DFT results

Calculations on the (0001) surface of HfGe2 (space group P6222) (7.0 Å film) with r2SCAN+SOC (remark: doubtful: it includes the strain energy of another functional's geometry) yield a surface energy γ of 1.66 J/m2.
With DD-r2SCANH, we obtain for Al3 As2 In1 Sb2 (space group Cm, No. 8) a calculated largest energy gap near the Fermi level of 1.310 eV and a calculated highest occupied to lowest unoccupied eigenvalue gap of 1.310 eV.
Calculations on Al3 Ca2 Cu1 (space group P63/mmc, No. 194) with DFT-r2SCAN yield a V/N of 20.0 Å³/atom.
With DFT-r2SCAN, we obtain for Mo_Ti in Co7 Ge6 Ti4 (space group Im-3m, No. 229) (on 1 of 8 sublattice sites) (remark: doubtful: the cells may be in different spin or electronic states, so their differences needn't come from the stated change) an electronic DOS in a window of about ±0.4 eV centered on the Fermi energy of 0.572 states/eV per atom, a spin polarisation of the electronic states near the Fermi level of 17.77 %, a net magnetic moment of the simulation cell (spin only) of 15.72 μ_B and a highest spin magnetic moment among all atomic sites of 1.258 μ_B.
With DFT-PBEsol, we obtain for the (100) Ge2 Pd1 Zr2 surface (space group P4/mbm, No. 127) (13.2-Å-thick slab) a surface energy γ of 1.99 J/m2.
With MVS, we obtain for Mn substituting for Ni (site 1 of 2) in α-NiMoO4 (space group C2/m) (1 in 4) a calculated largest energy gap near the Fermi level of 0.951 eV and a calculated highest occupied to lowest unoccupied eigenvalue gap of 0.951 eV. In the lab, undoped NiMoO4 (C2/m) shows an optical gap of 2.81 eV (powder, UV-Vis diffuse reflectance).
With DFT-HSE06, we obtain for BaCaAl4Se4Te4 (space group C222) an average distance from Ca to its 8 nearest neighbors of 3.357 Å.
With PBEsol+D3, we obtain for the (010) surface of Ba5Bi2O2 (space group C2/m) (5.5 Å film) a calculated smallest direct gap of 0.478 eV.
Calculations on Si3 U1 (space group Pm-3m, No. 221) with r2SCAN+rVV10 yield a calculated bandgap of 0.00 eV. Experiment gives it a band gap of 0 eV (a metal, no gap).
With DFT-PBEsol, we obtain for the (110) surface of TiNi2Sn (space group Fm-3m) (4.3 Å film) a calculated bandgap of 0.00 eV. Experiment gives bulk TiNi2Sn (Heusler, Fm-3m) a band gap of 0 eV (a metal, no gap).
Calculations on Rh6Al6Si2Ge (space group R-3) with DFT (LDA) (remark: doubtful: it includes the strain energy of another functional's geometry) yield a heat of formation of -0.79 eV atom⁻¹.
Calculations on the (010) surface of Zr2NiS4 (space group Cm) (7.3 Å film) with DFT-PBEsol yield an ionization energy of 4.68 eV.
With HSEsol, we obtain for the (110) V1 W8 surface (space group I4/mmm, No. 139) (19.9-Å-thick slab) a calculated bandgap of 0.00 eV.
With DFT-PBEsol, we obtain for the (010) Cd3 Hg1 S3 Se1 surface (space group Cm, No. 8) (8.4-Å-thick slab) an ionization energy of 5.91 eV.
With DFT-HSE06, we obtain for neutral Ru_Cu (site 3 of 3) in Cu3 Ru1 Zn4 (space group P4/mmm, No. 123) (supercell of 32 atoms) an electronic DOS in a window of about ±0.4 eV centered on the Fermi energy of 0.278 states/eV per atom.
With DFT-PBEsol, we obtain for Ag_Pt in Ge2 Hf6 Pt1 (space group P31m, No. 157) (on 1 of 6 sublattice sites) a substitutional energy of 2.60 eV.
With DFT-r2SCAN, we obtain for a (10-11)-oriented film of In2 Ti3 (thickness ≈ 8 Å, indexed as {411} in the underlying cubic cell, Al substituted for the outermost In) (remark: doubtful) an E_vac − E_F of 4.16 eV.
Calculations on Br_Se in S5 Se1 Zr3 (space group P1, No. 1) (on 1 of 4 sublattice sites) with MACE-MPA-0+D3(BJ) (machine-learned potential) yield a substitutional energy of -0.96 eV.
Calculations on the (010) C2 Ta1 Zr1 surface (space group Pmmn, No. 59) (6.8-Å-thick slab) with DFT-r2SCAN yield a mean nearest-neighbour distance of 2.209 Å, a vertical distance between the film's topmost and bottommost nuclei of 4.681 Å and a smallest interatomic separation of 2.090 Å.
With DFT-PBEsol, we obtain for CuAg3 (space group P63/mmc) an electronic DOS in a window of about ±0.4 eV centered on the Fermi energy of 0.309 states/eV per atom and a mixing energy relative to Ag and Cu in the P63/mmc structure of 68.97 meV atom⁻¹.
With DFT (LDA), we obtain for Fe1 Si1 (space group Pm-3m, No. 221) an electronic DOS in a window of about ±0.4 eV centered on the Fermi energy of 0.490 states/eV per atom.
With RPA@r2SCAN, we obtain for MgIrLiZn (space group F222) (remark: doubtful: the cell and its end members may not have kept one structure) a formation energy referenced to the I4/mmm phases of MgIrZn2 and MgIrLi2 of -38.81 meV atom⁻¹.
With DFT-r2SCAN, we obtain for Pt substituting for Cu (site 1 of 2) in Cu3AsS4 (space group I-42m) (1 in 12) a substitutional energy of 1.24 eV.
Calculations on Bi substituting for Hf in Sr2HfPtO6 (space group C2/m) (1 in 4) with DFT-r2SCAN yield a net magnetic moment of the simulation cell (spin only) of 0.995 μ_B and a highest spin magnetic moment among all atomic sites of 0.102 μ_B.